First-principles data

Crystal, Space group, Case, Method, Remark, Result, experiment
TaSi2CGe2, P3m1, "-4.5% biaxial strain in the (0001) plane, other dimensions held", DFT (PBE), -, "density of states within about 0.4 eV of the Fermi level 0.364 states/eV per atom; energy relative to the unstrained cell 51.29 meV/atom; mean in-plane stress, positive in tension -10.66 GPa", -
Ge3Si3N8, #174, +2% isotropic strain within the (0001) plane, DFT (PBE), -, calculated band gap 2.5 eV, -
SnGeBi4Se8, -, ultrathin sheet, GLLB-SC, -, mean electron effective mass 0.14 electron masses, -
Li2SrGeS4, I-42m, "+1.6% biaxial strain in the (001) plane, other dimensions held", DFT-LDA, -, lowest optical phonon at the zone centre (negative if imaginary) 103.2 cm⁻¹; mean electronic relative permittivity 5.239; long-wavelength refractive index (mean over directions) 2.289, -
calcium strontium oxide CaSrO4, #97, -, DFT (PBEsol), -, mean electron effective mass 0.74 electron masses, -
MnPS3, C2/m, +1.6% biaxial strain in the (001) plane, rev-vdW-DF2, -, "largest spin moment on one atom 4.184 μB; energy relative to the unstrained cell 3.794 meV/atom; mean in-plane stress, positive in tension 1.998 GPa", "unstrained MnPS3 (C2/m): ordered moment 4.43 μB (for Mn, by neutron diffraction)"
Na3BrI2, #164, -, WC, -, formation energy -1.6 eV per atom, -
alpha-diplatinum silicide, -, +1.2% [100] uniaxial strain, CHGNet 0.3.0 (machine-learned potential), -, volume 16 Å³ per atom, unstrained Pt2Si (I4/mmm): volume 15.49 Å³/atom (diffraction)
scandium orthoarsenate, #82, -, MACE-MPA-0 (machine-learned potential), -, lowest optical phonon at the zone centre (negative if imaginary) 95.92 cm⁻¹, -
1T-titanium(IV) selenide, #164, -0.8% isotropic strain within the (0001) plane, rev-vdW-DF2, -, lowest optical phonon at the zone centre (negative if imaginary) 138.5 cm⁻¹, -
SiC7, P-43m, +1.6% biaxial strain in the (001) plane, GW (G0W0 from PBE), -, calculated band gap 3.4 eV, -
silver copper antimonide Ag2CuSb, #25, -, PBE+SOC, doubtful: it includes the strain energy of another functional's geometry, formation energy 0.1 eV per atom, -